Computed values

According to r2SCAN meta-GGA, MgCoO2 (space group C2/m) has a cell volume per atom of 9.4 Å3/atom. At the DFT (PBE) level, Sc2TiPdPt4 (space group P4/mmm) shows a cell volume per atom of 16.4 Å3/atom. At the r2SCAN+rVV10 level, K3Si2F11 (space group Cmme) shows a cell volume per atom of 15.2 Å3/atom. At the DFT (PBEsol) level, Li2Cr3Ni9P7 (space group P-6) shows a cell volume per atom of 11.5 Å3/atom. At the r2SCAN+rVV10 level, Lu2CdTe4 (space group Fd-3m) shows a cell volume per atom of 33.7 Å3/atom. According to r2SCAN+U, Co3V2O7(OH)2 (space group P-3m1) has a cell volume per atom of 13.5 Å3/atom. At the r2SCAN meta-GGA level, PdAg2Bi3 (space group P63/mcm) shows a cell volume per atom of 24.8 Å3/atom. At the r2SCAN+rVV10 level, Mn3Sb2S6 (space group C2) shows a cell volume per atom of 22.7 Å3/atom. According to HSE06+D3, K2LaBiTe4 (space group R-3m) has a cell volume per atom of 35.4 Å3/atom. According to r2SCAN meta-GGA, La2Cm4O9 (space group P31m) has a cell volume per atom of 15.5 Å3/atom. According to r2SCAN meta-GGA, W8Os2C9 (space group R-3m) has a cell volume per atom of 10.6 Å3/atom. According to r2SCAN meta-GGA, MgCoNi5Ge (space group Immm) has a cell volume per atom of 11.4 Å3/atom. According to r2SCAN+U, CoRuO4 (space group I41md) has a cell volume per atom of 9.6 Å3/atom. According to r2SCAN meta-GGA, RbGe3As3 (space group Cmc21) has a cell volume per atom of 27.9 Å3/atom. At the r2SCAN meta-GGA level, FeCoB (space group Ima2) shows a cell volume per atom of 8.8 Å3/atom. At the r2SCAN meta-GGA level, YRuCuP2 (space group P4/nmm) (no spin) shows a cell volume per atom of 15.5 Å3/atom. According to r2SCAN+U, Ca2Ni3O8 (space group C2/m) has a cell volume per atom of 11.1 Å3/atom. According to DFT (PBE), Gd2PdCd (space group Fm-3m) has a cell volume per atom of 24.7 Å3/atom. According to r2SCAN+rVV10, SrPbI4 (space group Imma) has a cell volume per atom of 45.1 Å3/atom. According to r2SCAN meta-GGA, hexagonal MnCoGe (space group P63/mmc) has a cell volume per atom of 12.7 Å3/atom. At the DFT (PBE) level, K2NpO4 (space group I4/mmm) shows a cell volume per atom of 17.9 Å3/atom. At the r2SCAN+U level, CoFe2TcO6 (space group R32) shows a cell volume per atom of 10.4 Å3/atom. At the vdW-DF3-opt2 level, BiInSe3 (space group R3m) shows a cell volume per atom of 27.0 Å3/atom. According to r2SCAN+rVV10, CsAg2I3 (space group Cmcm) has a cell volume per atom of 39.0 Å3/atom. As measured, CsAg2I3 (Pnma) has a volume of 39.52 Å³/atom (diffraction). According to r2SCAN+D3, zinc-blende cadmium telluride has a cell volume per atom of 34.7 Å3/atom. In experiments on CdTe (F-43m), the volume is 34.01 Å³/atom (diffraction). According to r2SCAN meta-GGA, BaZn2(BO3)2 (space group P212121) has a cell volume per atom of 12.6 Å3/atom. Experimentally, it has a volume of 12.63 Å³/atom (diffraction). At the r2SCAN meta-GGA level, Li6Ca3Mg2O8 (space group R-3m) shows a cell volume per atom of 10.1 Å3/atom. According to r2SCAN meta-GGA, Gd2LuAu2 (space group P4/mbm) has a cell volume per atom of 25.3 Å3/atom. At the DFT (PBE) level, Cs4Pd2Sn9 (space group P4) shows a cell volume per atom of 41.2 Å3/atom. At the r2SCAN meta-GGA level, V2SbS4Cl3 (space group P3) shows a cell volume per atom of 25.3 Å3/atom. According to r2SCAN meta-GGA, Ca2YbTaO6 (space group P21/c) has a cell volume per atom of 12.8 Å3/atom. At the r2SCAN meta-GGA level, Ni2CrTiO6 (space group R3) shows a cell volume per atom of 9.7 Å3/atom.